Computed values

* tetragonal RuCuAl₄(100) [I422], 5.9 Å slab: PBEsol WF 4.27 eV
* alpha-germanium(II) telluride(112̄0) [R3m], 10.6 Å slab: r²SCAN calculated VBM–CBM gap 0.78 eV; vs measured: bulk GeTe (distorted rock salt, R3m): band gap 0.6 eV
* L12 TiPt₃: rev-vdW-DF2 density of states within about 0.2 eV of the Fermi energy 0.454 states/eV per atom, average Fermi velocity 2.494 10⁵ m/s
* rhombohedral ordered Ga₀.₅Al₀.₅(101̄0) [R3̄m], 6.7 Å slab: PBE average nearest-neighbour interatomic distance 2.840 Å, film thickness t from the outermost nuclear positions 5.768 Å, minimum interatomic distance 2.807 Å
* CuPt-ordered In2PAs [R3m], (11-20) surface, 10.6 Å film: PBEsol E_vac − E_CBM 4.15 eV
* tetragonal carbon [I4₁/amd], substitutional O impurity (O_C), -1% (001) epitaxial strain, dopant fraction 1/32: SCAN (remark: doubtful: it includes the strain energy of another functional's geometry) energy of substitution 5.91 eV
* HfZr₂Se₆, two-dimensional structure: PBEsol cell parameter a 6.460 Å, thickness d from the bottommost to the topmost atom 3.152 Å
* tetragonal hafnium(IV) oxide(100), 3.5 Å slab: r²SCAN calculated VBM–CBM gap 4.46 eV; vs measured: bulk HfO2 (amorphous): band gap 5.7 eV (electron energy loss spectroscopy)
* orthorhombic TaNbO₅ [Pmm2], neutral Cu interstitial (Cuᵢ), 28-atom supercell, referenced to the pure elements: PET-OMat-S (machine-learned potential) E_f 1.47 eV
* tetragonal Zr₃Ga₂(100) [P4/mbm], 11.0 Å slab: PBE calculated VBM–CBM gap 0.00 eV
* germanous oxide, two-dimensional structure: r²SCAN E_vac − E_CBM 2.89 eV
* monoclinic ordered Hf₀.₈Ti₀.₂C [C2/m], Nb incorporated on the Hf sublattice (Nb_Hf) (site 2 of 2), 1 of 12 replaced: r²SCAN cell parameter a 5.607 Å, b-axis lattice constant 3.237 Å, c-axis lattice parameter 13.29 Å, average of the 6 shortest interatomic distances from the doping site 2.264 Å, relative change in mean atomic volume -0.780 %
* lithium metaniobate, (0001) slab, thickness ~9 Å, K replacing the outermost Li atoms: HSE06@PBE E_vac − E_CBM 0.43 eV
* zinc blende gallium mononitride(110) [F4̄3m], 11.3 Å slab: r²SCAN E_vac − E_VBM 5.92 eV; vs measured: GaN (P63mc): ionisation energy 7.5 eV (p-type; sum of electron affinity and band gap)
* In3P2As [P3m1], (11-20) surface, 4.2 Å film: MACE-MPA-0 (machine-learned potential) surface energy γ 0.45 J m⁻²
* rhombohedral InGaO₃ [R32], Sn incorporated on the In sublattice (Sn_In), 1 of 8 replaced: PBE energy of substitution 0.57 eV
* hexagonal zinc telluride(112̄0) [P6₃mc], 4.4 Å slab: HSE06 calculated smallest valence-to-conduction band gap at the same k-point 3.515 eV; vs measured: ZnTe (P63mc): optical gap 3.13 eV (nanostructure, 1.5 nm, (11-20) face, UV-Vis absorption)
* Cd4Se3S [P-43m], In substituting for Cd, 1 in 16: LDA (remark: doubtful: it includes the strain energy of another functional's geometry) energy of substitution 0.65 eV
* rhombohedral PbSnSTe(112̄0) [R3m], 8.8 Å slab: PW91 E_vac − E_CBM 3.67 eV
* monoclinic GeSi₂N₄ [Pm]: PBEsol average volume per atom 11.2 Å³/atom
* chalcopyrite MgSiAs2 [I-42d], (110) surface, 6.3 Å film: HSE06@PBE calculated smallest valence-to-conduction band gap at the same k-point 0.941 eV; vs measured: bulk MgSiAs2 (I-42d): band gap 1.83 eV
* TaWSi4 [Cmmm], (010) surface, 16.0 Å film: PBEsol density of states within about 0.2 eV of the Fermi energy 0.366 states/eV per atom
* rhombohedral Al₄Zr₂C₅ [R3̄m]: BLYP density of states within about 0.4 eV of the Fermi energy 0.159 states/eV per atom
* monoclinic ordered MoS₁.₅Se₀.₅ [Cm], two-dimensional structure, 2-layer slab: PBE+D3(BJ) average nearest-neighbour interatomic distance 2.420 Å, thickness d from the bottommost to the topmost atom 9.457 Å, average layer spacing d_avg 6.165 Å
* trigonal Ga₂AlAsSb₂(112̄0) [P3m1], 4.3 Å slab: vdW-DF-cx E_vac − E_CBM 3.87 eV
* rhombohedral metallic silver(0001) [R3̄m], 7.3 Å slab: PBEsol (remark: doubtful: it includes the strain energy of another functional's geometry) surface energy γ 1.03 J m⁻²; vs measured: Ag (Fm-3m): mean surface energy 1.14 J/m²
* tetragonal InGaAl₂N₄ [P4̄2m]: r²SCAN cell parameter a 4.557 Å, c-axis lattice parameter 4.554 Å
* wurtzite aluminium arsenide(101̄0), 10.5 Å slab: r²SCAN E_vac − E_VBM 5.61 eV; vs measured: AlAs (F-43m): ionisation energy 6 eV
* tetragonal silicon(IV) selenide(110) [I4̄2d], 10.0 Å slab: PBE E_vac − E_VBM 6.17 eV
* monoclinic Pt₃TeS₃Se₂ [Cm], neutral antisite S on the Pt sublattice (S_Pt) (next to 3 S, 1 Se and 2 Te), 27-atom supercell, referenced to the pure elements: PBE+D3(BJ) E_f 1.72 eV
* cubic strontium titanium trioxide [Pm3̄m], neutral native O interstitial (Oᵢ), 40-atom supercell, referenced to the pure elements: PBE E_f 3.87 eV
* hexagonal TlGaSSe [P6̄m2], Pb incorporated on the Ga sublattice (Pb_Ga), 5.56% Pb doping: rVV10 cell parameter a 3.962 Å, c-axis lattice parameter 16.17 Å, average of the 4 shortest interatomic distances from the doping site 3.034 Å, relative change in mean atomic volume 1.178 %